Formula  Symmetry  Theory  Remark  Result  measured
La2GeI2  R-3m  optB86b-vdW  -  E_exfol 15.6 meV/Å²  -
alpha-PdBi2  C2/m  GGA-PBE  -  formation energy per atom -0.24 eV atom⁻¹  -
CdHgO2  C2/m  r2SCANh  -  mean atomic volume 16.1 Å^3/atom  volume 15.04 Å³/atom (diffraction)
Ca2PH  R-3m  r2SCAN+rVV10  -  magnetic moment per atom 0.00 μB per atom  -
Mo2AlKO8  P-3m1  r²SCAN  -  density ρ 3.42 g cm⁻³; energy above the lowest-energy combination of other phases -15 meV per atom; E_coh 5.64 eV atom⁻¹  density 3.4 g/cm³ (X-ray density)
Co2Ba2O5  C2/c  r2SCAN+U  -  maximum atomic magnetic moment μ_max 2.64 μ_B; saturation magnetisation μ_0M_s 0.00 T; ferromagnetic stabilization energy relative to the lowest competing magnetic order -211 meV per magnetic atom  -
Ni12P5  I4/m  GGA-PBE  -  magnetic moment per atom 0.00 μB per atom  -
NbTbO4  Cmcm  r²SCAN  4f moments left out  magnetic moment per atom 0.00 μB per atom  -
LiYF4  I41/a  GGA-PBE  -  magnetic moment per atom 0.00 μB per atom  -
CuTlO  I-4m2  r2SCAN+rVV10  -  mean atomic volume 18.2 Å^3/atom  -
LuPrTe3  Cmcm  GGA-PBE  -  formation energy per atom -1.38 eV atom⁻¹  -
inverse perovskite SnEu3O  -  r²SCAN  -  density ρ 7.82 g cm⁻³; energy above the lowest-energy combination of other phases -83 meV per atom; E_coh 4.27 eV atom⁻¹; DOS at the Fermi level 0.46 per eV per atom  -